| compound | symmetry | system | experimental value | method | remark | result |
|---|---|---|---|---|---|---|
| Zr3TiN4H4 | I4mm | - | - | MS0 | - | median energy of optical transitions 5.001 eV |
| FeAsTe (010) surface | #14 | 9.1 Å thin film | - | HSE06 | - | conduction band minimum below the vacuum level 4.5 eV |
| AgAu2PdCa4 (11-20) surface | #166 | 7.6 Å thin film | - | PBEsol | - | surface energy γ 0.7 J m⁻² |
| SnCu2Cl6 | #148 | - | - | vdW-DF-cx | without LO-TO splitting | highest optical phonon frequency at Γ 280 1/cm |
| GaTi2Ge3 | - | (010) film, thickness: approx. 11 Å, indexing: ordered cell, substitution: Zr for outermost Ti | - | PBEsol | - | average DOS within approximately ±0.2 eV of the Fermi level 0.593 states/eV per atom |
| UO3 | P212121 | - | UO3 (phase not stated): formation enthalpy = -292 kcal/mol | PBEsol | - | ΔHf -3.0 eV per atom |
| wadsleyite (Mg2SiO4) | #74 | - | Mg2SiO4 (Pnma): optical gap = 8.4 eV (optical absorption and reflectivity) | PBEsol+D3(BJ) | - | calculated largest Eg near the Fermi energy 4.765 eV; calculated energy separation between the highest filled and lowest empty states 4.765 eV |
| GaMg (110) surface | #63 | 11.0 Å thin film | - | HSE06 | doubtful | work function 3.5 eV |
| AlGeO3 (10-10) surface | #162 | 8.4 Å thin film | - | r2SCAN | - | calculated energy gap 3.7 eV |
| β′-MoO3 | P21/c | - | MoO3 (orthorhombic MoO3 type, Pnma): formation enthalpy = -180.3 kcal/mol (298 K) | LDA | doubtful: it includes the strain energy of another functional's geometry | ΔHf -2.3 eV per atom |
| Ni3Si4 | R-3m | (11-20) surface, 9.0 Å film | - | PBEsol | - | work function 5.0 eV |
| Zn5MgSSe5 | #6 | neutral Se vacancy defect (site 3 of 5), 24-atom supercell, referenced to the pure elements | - | MS-PBEl | doubtful: it includes the strain energy of another functional's geometry | energy of formation 3.7 eV |
| AuAg3Ta6 | #38 | - | - | SevenNet-l3i5 (machine-learned potential) | - | bulk modulus K 143 GPa |
| Co3Fe | #164 | - | - | PBEsol | - | elastic modulus C13 130.7 GPa; elastic modulus C33 479.7 GPa; elastic modulus C44 120.3 GPa; maximum local spin moment 1.611 Bohr magnetons; Poisson's ratio (Hill) 0.274; longitudinal wave speed cL in a polycrystal 6.751 km s⁻¹ |
| SnGe3Si3 | #160 | Sb atom occupying a Sn lattice site (next to 1 Ge and 3 Si), x_Sb = 25% | - | PBEsol | - | a-axis length 3.970 Å; unit cell dimension c 72.25 Å; doped-site bond distance d_avg, averaged over the 4 nearest neighbours 2.886 Å; relative change in volume per atom 1.935 % |
| Pd2Pt2MoCr | #25 | - | - | MS1 | doubtful: it includes the strain energy of another functional's geometry | ΔHf -0.2 eV per atom |
| In3GaPSb3 | R3m | - | - | HSE06 | - | average DOS within approximately ±0.2 eV of the Fermi level 0.022 states/eV per atom |
| Bi3InTe4 (100) surface | #139 | 12.8 Å thin film | - | HSE03 | doubtful: it includes the strain energy of another functional's geometry | surface energy γ 0.2 J m⁻² |
| Mn2Ga2Sn | P-3m1 | - | - | optPBE-vdW | - | V/N 17 Å³ per atom |
| Ca3MgC6 | Pm | - | - | PBEsol | - | ε(0) 12 |
| Ga2TiZr2 | #12 | Nb atom occupying a Ti lattice site, 1 in every 7 substituted | - | r²SCAN+SOC | - | average DOS within approximately ±0.4 eV of the Fermi level 0.872 states/eV per atom |
| AgCu7La2Si4 | #8 | - | - | r2SCAN | - | density 7.020 g/cm^3; average distance from each atom to its closest neighbor 2.493 Å; a-axis length 8.325 Å; cell length b 8.459 Å; unit cell dimension c 6.666 Å; conventional-cell β 108.2 degrees |
| CuAg3F8 | #166 | - | - | r2SCAN | - | maximum local spin moment 1.088 Bohr magnetons |
| GaPdSc | - | (001) film, roughly 8 Å in thickness, outermost Ga sites occupied by Al | - | r2SCAN | - | work function 4.3 eV |
| Co4La2Ge3P | #99 | Y atom occupying a La lattice site (next to 8 Co, 6 Ge, 4 La and 4 P), 1 in every 6 substituted | - | PBEsol | - | average DOS within approximately ±0.4 eV of the Fermi level 0.759 states/eV per atom; spin polarisation near the Fermi level 8.80 %; total magnetization of the cell 3.507 Bohr magnetons; maximum local spin moment 0.565 Bohr magnetons |
| Mg7Sb | #187 | neutral Mg vacancy defect (site 3 of 3), 48-atom simulation cell, Mg-rich chemical potentials | - | LDA | doubtful: it includes the strain energy of another functional's geometry | energy of formation 0.7 eV |
| Ba3Be3As2PH3 | R3 | - | - | PBEsol | doubtful: two programs disagree under PBEsol | harmonic mean of the directional hole effective masses 2.286 mₑ |
| Ti3N4 | #62 | - | - | PBEsol | - | ΔHf -1.5 eV per atom |
| WP2 | #12 | neutral Cu interstitial defect, 36 atoms/cell | - | r2SCAN | doubtful: the average over energy may be far from the value at the Fermi level itself, and can even change the other way | average DOS within approximately ±0.4 eV of the Fermi level 0.269 states/eV per atom |
| W5Ta2Ti | #139 | Mn atom occupying a Ti lattice site, 1 in every 4 substituted | - | r2SCAN | - | a-axis length 6.367 Å; unit cell dimension c 6.376 Å; doped-site bond distance d_avg, averaged over the 8 nearest neighbours 2.707 Å; relative change in volume per atom -0.912 % |
| ZrSrAs2O8 | #12 | - | - | r2SCAN | - | calculated energy gap 4.2 eV |
| AgPd2Hf | #123 | Ta atom occupying a Hf lattice site, 1 in every 8 substituted | - | r²SCAN+SOC | doubtful: it includes the strain energy of another functional's geometry | substitution energy E_sub 1.6 eV |